Calculated properties

Formula; Space group; Case; experimental value; Functional; Remark; Result
BePO3F; R3; -; -; r²SCAN; -; static dielectric constant 3
RbLiCrO4; P31c; -; -; GGA-PBE; -; formation energy -2.1 eV/atom
Eu2SiS4; P21/m; -; -; r²SCAN; the magnetic order is undecided; net magnetic moment 2.0 μB/atom
LiOH; P4/nmm; compare: structure; volume 9.08 Å³/atom (diffraction), formation enthalpy -487.4 kJ/mol (powder, 298.15 K, solution calorimetry in water); RPBE; -; "volume in RPBE 11.91 Å³ per atom; formation energy in RPBE -1.469 eV per atom"